First-principles data

formula	symmetry	system	method	remark	ω_max(Γ) [cm⁻¹]	measured
GaScIn₂N₄	No. 8	(100) plane strained biaxially by -1%	DFT (PBEsol)	without LO-TO splitting	609	-
ZrGaAl₂	No. 139	at a pressure of 5 GPa	rVV10	without LO-TO splitting	313	-
MgHgZn₂Se₄	No. 115	-	HSE06 hybrid DFT	without LO-TO splitting	317	-
RhCuGa₂	No. 119	-	r2SCAN meta-GGA	without LO-TO splitting	214	-
CaMg₅Bi₄	No. 164	-	DFT (PBEsol)	without LO-TO splitting	233	-
Cd₄S₂SeTe	No. 82	-	Stillinger-Weber (force field)	without LO-TO splitting	361	-
GeTiO4	Cc	-1% biaxial strain in the (100) plane	HSE12	without LO-TO splitting	1061	-
TiAgAl₅	No. 123	-	EAM (force field)	without LO-TO splitting	289	-
SbSO	No. 139	-2% uniaxial deformation along [110]	DFT (PBEsol)	without LO-TO splitting	508	-
PtMn	Pm-3m	-	HSE06 hybrid DFT	not the ground state; without LO-TO splitting	209	-
Ca₂Pt₃Zn	No. 166	-	PET-OMAD-S (machine-learned potential)	without LO-TO splitting	247	-
MgZn2Sc2O6	R3m	on the lattice of MgZn2In2O6	DFT (PBEsol)	without LO-TO splitting	615	-
In₂MnZnF₆	No. 225	(110) plane strained biaxially by +2%	MACE-MPA-0 (machine-learned potential)	without LO-TO splitting	407	-
KTaO₃ (potassium tantalate)	No. 221	(110) plane strained biaxially by -1.5%	r2SCAN meta-GGA	without LO-TO splitting	589	unstrained KTaO3 (Pm-3m): highest zone-centre phonon 543 cm⁻¹ (powder, 300 K, infrared reflectivity)
Ga₃Al₂N₃As₂	No. 160	-	DFT (PBEsol)	without LO-TO splitting	681	-
Ti₆Ga₂O	No. 164	-	N12	without LO-TO splitting	507	-
SiGe4C	P3m1	at 6 GPa	r2SCAN meta-GGA	without LO-TO splitting	676	-
WMnFeAl	F-43m	+2% biaxial strain in the (001) plane, other dimensions held	DFT (PBEsol)	without LO-TO splitting	344	-
WPtCd	P4/nmm	-	HSE06 hybrid DFT	without LO-TO splitting	225	-
MoAl	No. 63	-	DFT (PBEsol)	without LO-TO splitting	411	-
TiTaCu	No. 129	at a pressure of 3 GPa	r2SCAN meta-GGA	without LO-TO splitting	267	-
ilmenite nickel titanate	No. 148	-	DFT (PBEsol)	not the ground state; without LO-TO splitting	659	highest zone-centre phonon 705 cm⁻¹ (powder, Raman spectroscopy)
In₅AlN₅As	No. 156	-	DFT (PBEsol)	without LO-TO splitting	693	-
Ca₃MgCu₂	No. 123	(100) plane strained biaxially by -0.5%	HSE06 hybrid DFT	without LO-TO splitting	198	-